Computed values

According to GW (G0W0 from PBE), ordered MoSe1.5Te0.5 (P3m1, no. 156) has a calculated smallest direct gap of 1.447 eV. Experimentally, MoSe1.5Te0.5 (alloy, P63/mmc) has an optical gap of 1.42 eV (1 layer, photoluminescence peak). According to PET-OMat-S (machine-learned potential), samarium metal (P6_3/mmc, no. 194) (remark: without LO-TO splitting) has a highest zone-center phonon frequency of 60 cm⁻¹. At the LDA level, silver copper selenide (Cmcm, no. 63) (at 5 GPa) shows a volume of 16.7 Å³ per atom. As measured, AgCuSe (Pmmn) at ambient pressure has a volume of 17.57 Å³/atom (diffraction). At the PBEsol level, Lu2La2N3F3 (Pm, no. 6) (-2% biaxial strain in the (001) plane) shows a volume of 15.1 Å³ per atom. According to mBJ, ZnMnS2 (Cm, no. 8) (+1.5% biaxial strain in the (010) plane) has a calculated band gap of 2.00 eV. According to r2SCAN+rVV10, ordered GeSe0.5S0.5 (P4/mmm, no. 123) has a volume of 20.7 Å³ per atom. At the PBEsol level, Ba3SrTa2O9 (P-3m1) (+1.6% biaxial strain in the (11-20) plane, other dimensions held) (remark: doubtful) shows an energy relative to the unstrained cell of 5.239 meV/atom. According to Stillinger-Weber (force field), ordered Hg0.5Zn0.5S (P6_3mc, no. 186) (at 1.5 GPa) has a volume of 21.9 Å³ per atom.